Compound  Space group  System  Theory  Result  experimental value
SnBrCl  Pnma  -  r²SCAN+rVV10  magnetization M 0.00 μB/atom  -
Cd₃SCl₄  P3m1  -  PBE+D3  heat of formation -1.04 eV/atom  -
SrWO₄ (strontium tungstate)  I4₁/amd  temperature: 300  Boltzmann equation in PET-MAD, on a structure that the potential relaxed and DFT didn't  mean phonon thermal conductivity κph at 300 K from the Peierls-Boltzmann equation with a learned interatomic potential 2.49 W m⁻¹ K⁻¹; largest principal value of the lattice thermal conductivity tensor at 300 K (machine learning interatomic potential, phonon BTE) 3.31 W m⁻¹ K⁻¹; phonon thermal conductivity κph in the direction where it is lowest, from the Boltzmann equation with an ML potential at 300 K 2.09 W m⁻¹ K⁻¹; anisotropy factor κ_lat(max)/κ_lat(min) at T = 300 K from the BTE with MLIP force constants 1.58; average lattice thermal conductivity without isotope scattering at 300 K from the Boltzmann transport equation with a machine-learned interatomic potential 2.50 W m⁻¹ K⁻¹; average phonon linewidth-to-frequency ratio at 300 K from the Boltzmann transport equation with a machine-learned interatomic potential 5.1 %  SrWO4 (I41/a): thermal conductivity 3 W/(m K) (single crystal, 298 K)
LiInSe₂ (lithium indium diselenide)  R3̄m  -  HSE06, on the structure from r²SCAN+rVV10  ion-clamped dielectric constant from the HSE06 hybrid functional 7.27  -
NaBeAs  P6₃/mmc  -  DFT-HSE06  theoretical Eg (direct) 2.26 eV  -
RaBe2O3  P-62m  -  DFT-r2SCAN  theoretical Eg 3.34 eV  -
ZrPtGe  Pnma  -  DFT-r2SCAN  V/N 17.1 Å3/atom  volume 16.91 Å³/atom (295 K, diffraction)
Zr5BSb3  P63/mcm  -  a learned potential, quasi-harmonic to first order, on a structure that the potential relaxed and DFT didn't  αc (300 K, MLIP) 10.8 ppm/°C  -
Ti₂Mo₃Ge₃  Fmm2  -  r²SCAN+rVV10  heat of formation -0.45 eV/atom  -
LiSr3TaO6  R-3c  -  DFT-r2SCAN  magnetization M 0.00 μB/atom  -
SrAuGe₃  I4mm  -  anisotropic Eliashberg theory in PBEsol  superconducting transition temperature from anisotropic Eliashberg theory 0.8 K  -
Ba₅Zn₂Ga₃Pb  P6̄m2  -  DFT-r2SCAN  V/N 31.9 Å3/atom  -
BaPdPbBi  Cmcm  -  linear response in PBEsol  total EPC strength 0.73  -
Ca3Pd2PtP3  P-62m  -  r²SCAN, from the optical spectrum  Drude plasma frequency 5.29 eV  -
Nb4NiB  P4/mcc  -  r²SCAN+rVV10  V/N 14.5 Å3/atom  -
Li2SiN2  I-42d  -  DFT-r2SCAN  theoretical Eg (direct) 4.63 eV  -